{"formula": "silicon-III", "xc": "PET-MAD-S 1.6 (machine-learned potential)", "lowest optical phonon at the zone centre (negative if imaginary) [cm⁻¹]": 173.5}
{"formula": "tetragonal Pd₅B", "sg": "I4/mmm", "case": "+2.4% strain applied along the [110] axis", "xc": "WC", "density of states within about 0.2 eV of the Fermi level [states/eV per atom]": 0.701}
{"formula": "B1 calcium sulfide", "case": "+1.5% (001) biaxial strain", "xc": "GW (G₀W₀@LDA)", "calculated smallest direct gap [eV]": 5.121, "observed": "unstrained CaS (NaCl type, Fm-3m): smallest direct gap = 5.34 eV (single crystal, 2 K, direct gap at X point)"}
{"formula": "monoclinic ordered TaW₀.₅Mo₀.₅P₂", "sg": "Pm", "xc": "PBE", "volume [Å³/atom]": 15}
{"formula": "CuGaO2", "sg": "Cmc21", "xc": "LDA", "remark": "doubtful", "density of states within about 0.2 eV of the Fermi level [states/eV per atom]": 0.153}
{"formula": "half-Heusler hafnium nickel tin", "sg": "F4̄3m", "case": "-4.5% [111] uniaxial strain, lateral dimensions fixed", "xc": "LDA", "energy relative to the unstrained cell [meV/atom]": 32.70, "uniaxial stress, positive in tension [GPa]": -13.27}
{"formula": "cubic Ca₂TiPbO₆", "sg": "Fm3̄m", "xc": "LAK", "volume [Å³/atom]": 13}
{"formula": "cubic NiGe (nickel germanide)", "sg": "F4̄3m", "xc": "MACE-MPA-0 (machine-learned potential)", "energy relative to the Pnma structure [meV/atom]": 596.3}
{"formula": "Ti4W2AlSn", "sg": "R-3m", "xc": "optB86b-vdW", "density of states within about 0.2 eV of the Fermi level [states/eV per atom]": 0.490}
{"formula": "beta-silicon nitride", "sg": "P6₃/m", "xc": "r2SCAN", "lowest optical phonon at the zone centre (negative if imaginary) [cm⁻¹]": 185.1, "mean electronic relative permittivity": 4.005, "long-wavelength refractive index (mean over directions)": 2.001, "birefringence (extraordinary less ordinary index)": 0.020, "observed": "electronic permittivity = 4, refractive index = 2.04 (β, single crystal, at 589 nm, along c, immersion)"}
{"formula": "triclinic Cd₄AsPCl₂", "sg": "P1", "xc": "LAK", "remark": "doubtful: it includes the strain energy of another functional's geometry", "formation energy [eV/atom]": -0.7}
{"formula": "monoclinic ordered Ga₀.₅Al₀.₅Sb", "sg": "Cm", "case": "+1% (001) biaxial strain", "xc": "AM05", "density of states within about 0.2 eV of the Fermi level [states/eV per atom]": 0.394, "energy relative to the unstrained cell [meV/atom]": -2.561, "mean in-plane stress, positive in tension [GPa]": 1.125}